DFT results

Calculations on B2 TiAl (Pm-3m) with WC yield a DOS within ~0.2 eV of E_F of 1.190 states/eV per atom and an average Fermi velocity of 2.677 10⁵ m/s.

Calculations on montroydite (HgO) with PBEsol+D3(BJ) (remark: doubtful: it relaxed to a cell whose proportions differ from the given one's by over 8%) yield a calculated E_gap of 0.17 eV. In experiments on it, the band gap is 2.19 eV (powder, photoconductivity).

Calculations on Cs2SrCdCl6 (Fm-3m) ((110) in-plane biaxial strain of +1.6%, no out-of-plane cell relaxation) with r2SCAN meta-GGA (remark: without LO-TO splitting) yield a highest optical phonon frequency at Γ of 269 cm^-1.

With DFT (PBEsol), we obtain for ScVO4 (P2/c) (-1.6% uniaxial strain along [010]) (remark: without LO-TO splitting) a highest optical phonon frequency at Γ of 848 cm^-1. As measured, unstrained ScVO4 (I41/a) has a highest zone-centre phonon of 826.1 cm⁻¹ (powder, Raman).